Simulation summary

At the a Pourbaix diagram (r2SCAN, with tabulated energies of ions and oxides) level, Sc3Al in P63/mmc (pH: 7) shows a driving force to decompose in water at pH 7 and 1.23 V of 8.84 eV per atom, a share of its atoms other than O and H that dissolve or leave as gas at pH 7 and 1.23 V of 0.00 % and a volume of the solids with oxygen that it turns into at pH 7 and 1.23 V, over its own of 1.6.

At the r2SCAN+U level, GdMo$_{2}$SbO$_{9}$ in C2/c shows a volume of 15.9 Å³ per atom.

According to r2SCAN meta-GGA, the (111) surface of Ti2TaSn in Fm-3m has a surface energy of 1.99 J/m².

According to diffusion Monte Carlo on cohesion (with LDA's fixed nodes), diamond cubic Si in Fd-3m has a cohesive energy by diffusion Monte Carlo of 4.644 eV per atom. Measurements on it find a cohesive energy of 446 kJ/mol, or 4.62 eV per atom (enthalpy of atomisation at 298 K).

At the HSE06 hybrid DFT level, CaP in P$\bar{6}$2m shows a calculated band gap of 0.99 eV.

At the r2SCAN meta-GGA level, the (100) surface of Mg2SiO4 in Fd-3m shows a surface energy of 1.61 J/m².

According to r2SCAN+rVV10, IrIn$_{5}$ in Pmma has a density of 9.46 g/cm³, an energy above competing phases of 21 meV/atom, a cohesive energy of 3.65 eV/atom and a states at Fermi level of 0.33 per eV per atom.

According to HSE06 hybrid DFT, In$_{2}$SiS$_{3}$ in P$\bar{1}$ has a formation energy of -0.54 eV per atom.

According to r2SCAN meta-GGA, RhPdSn in Pnma has a formation energy of -0.46 eV per atom.

According to r2SCAN+rVV10, C$_{22}$H$_{4}$O$_{2}$F$_{8}$ (10$\bar{2}$) in P$\bar{1}$ has a surface energy of 0.13 J/m².

According to r2SCAN meta-GGA, CoSeS in P2$_{1}$3 has a largest atomic moment of 1.09 μB, a magnetisation of 0.25 T, a size of the spin polarisation at Fermi level of 100 % and a lead of parallel spins over the best other order of 86 meV per magnetic atom.

At the r2SCAN meta-GGA level, Fe$_{4}$Zn$_{5}$ in I4/mmm shows a density of 7.92 g/cm³, an energy above competing phases of 13 meV/atom, a cohesive energy of 2.90 eV/atom and a states at Fermi level of 0.40 per eV per atom.

According to r2SCAN meta-GGA, Ta$_{4}$NiGa (102) in P4/nbm (treated as non-magnetic) has a surface energy of 2.87 J/m².

According to r2SCAN meta-GGA, Ti$_{3}$InO (100) in Pm$\bar{3}$m has a surface energy of 1.50 J/m².

At the r2SCAN meta-GGA level, spinel Cu$_{2}$GeO$_{4}$ (112) in I4$_{1}$/amd shows a surface energy of 1.22 J/m².

According to r2SCAN meta-GGA, Sc3GeS2 in Immm has a density of 3.98 g/cm³, an energy above competing phases of -12 meV/atom and a states at Fermi level of 0.29 per eV per atom.

According to r2SCAN meta-GGA, CaAg$_{2}$O$_{4}$ (211) in I4$_{1}$/a (remark: may be polar) has a surface energy of 1.21 J/m².

According to r2SCAN meta-GGA, Fe$_{5}$B in P$\bar{6}$m2 has a largest atomic moment of 3.00 μB, a magnetisation of 2.27 T, a size of the spin polarisation at Fermi level of 57 % and a lead of parallel spins over the best other order of 29 meV per magnetic atom.

At the r2SCAN meta-GGA level, the (10-10) surface of Zr7Ir3 in P63mc shows a work function of 3.64 eV.

At the r2SCAN meta-GGA level, Ba$_{3}$PdIn$_{2}$ (130) in C2/c shows a work function of 2.07 eV.

According to HSE06 hybrid DFT, Cu3ScSe3 in R-3 has a calculated least direct gap of 1.83 eV and a calculated band gap with spin-orbit coupling of 1.57 eV.

At the r2SCAN+rVV10 level, LiTlCl$_{4}$ in C2/m shows a formation energy of -1.33 eV per atom.

At the r2SCAN meta-GGA level, the (103) surface of Sr2CaO3 in Fddd shows a surface energy of 0.65 J/m².

At the r2SCAN meta-GGA level, the (021) surface of In4SeS5 in Pmmn shows a surface energy of 0.29 J/m².